DFT results

TaNb3O8 in No. 12 (+1% [100] uniaxial strain) was studied in MACE-MPA-0 (machine-learned potential), where its strain energy equals 0.508 meV atom⁻¹ and its σ (uniaxial, tension positive) equals 1.371 GPa. NbMo3S7Se in No. 156 (biaxially strained by +0.5% in the (0001) plane) was studied in PBE+D3(BJ) (remark: doubtful), where its average DOS within approximately ±0.4 eV of the Fermi level equals 0.190 states/eV per atom. Within PBE, Sn5S2Se3 in No. 166 (-1% [100] uniaxial strain) is found to have a length of lattice vector a of 4.197 Å, a lattice parameter c of 51.86 Å, a crystal density of 5.598 g/cm3, an average nearest-neighbour interatomic distance of 2.960 Å, a shortest Se–neighbor distance in the first coordination shell of 3.012 Å and a maximum first-shell bond length around selenium of 3.019 Å. KFeTe2 in C2/c (+1.5% biaxial strain in the (010) plane) was studied in PBE, where its largest on-site spin moment equals 2.929 μB, its strain energy equals 1.612 meV atom⁻¹ and its mean in-plane normal stress in the tension-positive convention equals 0.496 GPa. Heusler LiAg2Sn in Fm-3m was studied in LDA+SOC, where its average DOS within approximately ±0.2 eV of the Fermi level equals 0.245 states/eV per atom and its ⟨v_F⟩ equals 11.30 10⁵ m/s. Within r2SCAN, rock-salt PbSe in Fm-3m (at 4 GPa) is found to have a length of lattice vector a of 6.043 Å, a crystal density of 8.616 g/cm3, an average nearest-neighbour interatomic distance of 3.021 Å, a shortest Se–neighbor distance in the first coordination shell of 3.021 Å, a maximum first-shell bond length around selenium of 3.021 Å and a (V − V_0)/V_0 of -6.462 %. Experimentally, PbSe (Fm-3m) at ambient pressure has a density of 8.1 g/cm³ (300 K). Experimentally, PbSe (cubic, Fm-3m) at ambient pressure has a = 6.124 Å (299 K). Within r2SCAN, Na3LiV2O7 in No. 20 is found to have a largest on-site spin moment of 0.000 μB. Pb4Al2TaNbO12 in I4/mmm was studied in PBE, where its bulk elastic modulus equals 172 GPa. In2O3 in Pbcn was studied in r2SCAN, where its conduction-band effective mass equals 0.17 mₑ. Measurements on In2O3 (Ia-3) find an electron mass of 0.3 m_e (density-of-states). WMoO6 in No. 99 was studied in PET-MAD-S 1.6 (machine-learned potential), where its mean atomic volume equals 14 Å³/atom. Mg3Zn5O8 in No. 6 was studied in PBEsol, where its calculated energy gap equals 1.5 eV. Within r2SCAN, barium diazenide (BaN2) in No. 15 (-3.6% [100] uniaxial strain) is found to have a length of lattice vector a of 6.907 Å, a b of 4.468 Å, a lattice parameter c of 7.366 Å, a crystal density of 5.012 g/cm3, an average nearest-neighbour interatomic distance of 1.694 Å and a shortest Ba–neighbor distance in the first coordination shell of 2.644 Å. When BaN2 (C2/c) is measured, a = 7.175, b = 4.396, c = 7.239 Å (powder neutron diffraction, on the paper's own axes). Within HSE06@PBE, hafnium dioxide (HfO2) in No. 61 (biaxially strained by +0.8% in the (001) plane) is found to have a calculated E_g^dir of 5.806 eV. Experimentally, unstrained HfO2 (monoclinic, P21/c) has a smallest direct gap of 5.61 eV (powder, 300 K, diffuse reflectance). Within PBEsol, Ga3As2Sb in No. 119 is found to have a ΔH_f of -0.2 eV atom⁻¹. Co3PdGeSi3 in No. 6 was studied in PET-OMat-S (machine-learned potential) (remark: without LO-TO splitting), where its maximum zone-center phonon frequency (no LO-TO splitting) equals 414 1/cm. tantalum(V) oxide (Ta2O5) in No. 65 (biaxially strained by -1% in the (001) plane) was studied in PBEsol, where its lowest zone-center optical phonon frequency (negative if imaginary) equals -37.96 1/cm, its mean electronic dielectric constant ε_∞ equals 5.511 and its mean long-wavelength refractive index equals 2.348. Experimentally, unstrained Ta2O5 (phase not stated) has an electronic permittivity of 4.84 (from refractive index squared) and a refractive index of 2.28 (at 400 nm).